Simulation summary

When a (001)-oriented Co<sub>6</sub>FeMn<sub>5</sub> surface in Cmmm, orthorhombic is calculated with r²SCAN, the E<sub>surf</sub> is 2.26 J m-2.
When Zr<sub>4</sub>Sr<sub>23</sub>GeO<sub>32</sub> in Cm, monoclinic is calculated with PBE0, the volume is 17.4 Å³ per atom.
We ran r²SCAN+rVV10 on LaBaSiN<sub>3</sub> in Cmce, orthorhombic and found that its volume is 15.7 Å³ per atom.
We ran r²SCAN+rVV10 on boron nitride (BN) in R3m, rhombohedral and found that its shear modulus is 406 GPa and its Young modulus is 906 GPa. Experimentally, BN (cubic, F-43m) has a shear modulus of 405 GPa (polycrystal, 298 K). Experimentally, BN (hexagonal, P63/mmc) has a Young's modulus of 84 GPa (ceramic).
When calcium plumbate (Ca<sub>2</sub>PbO<sub>4</sub>) in Pbam, orthorhombic is calculated with r²SCAN, the bulk modulus B<sub>0</sub> is 118 GPa.
We ran r²SCAN on In<sub>6</sub>Ir<sub>3</sub>Te in Fmm2, orthorhombic and found that its magnetic moment is 0.00 Bohr magnetons per atom.
When a (001)-oriented Au<sub>4</sub>Ir<sub>15</sub>Ni<sub>8</sub> surface in C2/m, monoclinic (slab: large) is calculated with r²SCAN, the E<sub>ad</sub> of H using r²SCAN is 0.08 eV, the E<sub>ad</sub> of O using r²SCAN is 1.85 eV and the E<sub>ads</sub>(H) − E<sub>ads</sub>(O) (r2SCAN) is -1.76 eV.
When the (110) surface of L12 Ni3Ge in Pm-3m is calculated with r²SCAN+rVV10, the work function φ is 4.76 eV.
We ran r²SCAN on a (211)-oriented Bi<sub>5</sub>La<sub>3</sub>O<sub>12</sub> surface in I-43m, cubic (remark: may be polar) and found that its E<sub>surf</sub> is 0.78 J m-2.
We ran HSE on arsenic trioxide (As<sub>2</sub>O<sub>3</sub>) in R-3c, rhombohedral and found that its calculated E<sub>g</sub> (direct) is 4.10 eV and its calculated E<sub>g</sub>^SOC is 4.00 eV. As measured, As2O3 (monoclinic, P21/c) has a band gap of 4.0 eV. As measured, As2O3 (phase not stated) has a band gap of 4.0 eV.
We ran r²SCAN+rVV10 on W<sub>3</sub>TlTe<sub>3</sub> in P6<sub>3</sub>/m, hexagonal and found that its bulk modulus B<sub>0</sub> is 45 GPa.
When AlInOTe<sub>2</sub> in Cm, monoclinic is calculated with r²SCAN+rVV10, the crystallographic density D<sub>x</sub> is 4.64 g/cc, the signed distance to the hull of all other phases (positive above) is 426 meV atom⁻¹ and the cohesive energy E<sub>c</sub> is 3.84 eV/atom.
When a (001)-oriented AlOs<sub>4</sub>Ti<sub>2</sub>Sb surface in P4/mmm, tetragonal is calculated with r²SCAN, the work function φ is 3.80 eV.
We ran r²SCAN on Cd<sub>11</sub>La in I4<sub>1</sub>/amd, tetragonal and found that its crystallographic density D<sub>x</sub> is 8.43 g/cc, its signed distance to the hull of all other phases (positive above) is 34 meV atom⁻¹, its cohesive energy E<sub>c</sub> is 1.49 eV/atom and its electronic density of states at the Fermi level N(E<sub>F</sub>) is 0.32 per eV per atom.
When TaSc<sub>2</sub>C<sub>2</sub>Br in P6<sub>3</sub>/mmc, hexagonal is calculated with r²SCAN, the crystallographic density D<sub>x</sub> is 7.11 g/cc, the signed distance to the hull of all other phases (positive above) is 31 meV atom⁻¹, the cohesive energy E<sub>c</sub> is 6.48 eV/atom and the electronic density of states at the Fermi level N(E<sub>F</sub>) is 0.15 per eV per atom.
When As2SeS2 in P21/c is calculated with r²SCAN+rVV10, the crystallographic density D<sub>x</sub> is 4.04 g/cc, the signed distance to the hull of all other phases (positive above) is 20 meV atom⁻¹ and the cohesive energy E<sub>c</sub> is 3.15 eV/atom.
When a (211)-oriented antiperovskite SnBa<sub>3</sub>O surface is calculated with r²SCAN+rVV10, the work function φ is 2.15 eV.
When K3YH6 in P21/c is calculated with an estimate of Ce³⁺'s light (r²SCAN+U ΔSCF and a learned potential's force constants, scaled to measurement), the estimated Ce³⁺ 5d→4f emission energy is 1.92 eV.
When Hf<sub>3</sub>Ba<sub>6</sub>S<sub>13</sub> in P2, monoclinic is calculated with r²SCAN+rVV10, the crystallographic density D<sub>x</sub> is 4.94 g/cc, the signed distance to the hull of all other phases (positive above) is 25 meV atom⁻¹ and the cohesive energy E<sub>c</sub> is 5.48 eV/atom.
When BaCeO<sub>5</sub> in Pmmm, orthorhombic is calculated with r²SCAN, the shear modulus is 65 GPa and the Young modulus is 165 GPa.
When Al<sub>5</sub>CuO<sub>9</sub> in P-3, trigonal is calculated with r²SCAN (remark: the magnetic order is undecided), the magnetic moment is 0.13 Bohr magnetons per atom.
When a (0001)-oriented Zr<sub>6</sub>CO<sub>2</sub> surface in P-31m, trigonal is calculated with r²SCAN, the E<sub>ad</sub> of H using r²SCAN is -1.01 eV.
We ran r²SCAN on Re<sub>3</sub>Ta<sub>3</sub>O in Fd-3m, cubic and found that its magnetic moment is 0.00 Bohr magnetons per atom.
When RuSrH<sub>8</sub> in I4mm, tetragonal is calculated with r²SCAN, the crystallographic density D<sub>x</sub> is 3.45 g/cc, the signed distance to the hull of all other phases (positive above) is 21 meV atom⁻¹ and the cohesive energy E<sub>c</sub> is 2.97 eV/atom.
When InTlF<sub>4</sub> in P2<sub>1</sub>/m, monoclinic is calculated with r²SCAN+rVV10, the shear modulus is 19 GPa and the Young modulus is 50 GPa.
When Mg3Al14O24 in P-3m1 is calculated with r²SCAN, the shear modulus is 118 GPa and the Young modulus is 293 GPa.
When AlCuTeS in Cc, monoclinic is calculated with r²SCAN, the magnetic moment is 0.00 Bohr magnetons per atom.
When HfNbC2 in P4/mmm is calculated with r²SCAN, the enthalpy of formation is -0.86 eV/atom.
We ran r²SCAN on Al<sub>2</sub>BeSi<sub>2</sub>O<sub>8</sub> in I4<sub>1</sub>/acd, tetragonal and found that its volume is 8.7 Å³ per atom.
When a (001)-oriented SnBeMg<sub>11</sub>Si<sub>11</sub>As<sub>24</sub> surface in P1, triclinic is calculated with r²SCAN, the E<sub>surf</sub> is 0.84 J m-2.
We ran r²SCAN+rVV10 on a (102)-oriented BeZn<sub>3</sub>Te<sub>4</sub> surface in I-42m, tetragonal and found that its E<sub>surf</sub> is 0.47 J m-2.
We ran r²SCAN+rVV10 on InKTe<sub>2</sub> in R-3m, rhombohedral (elements: metals) and found that its minimum site-exchange energy of two unlike atoms is 1.77 eV.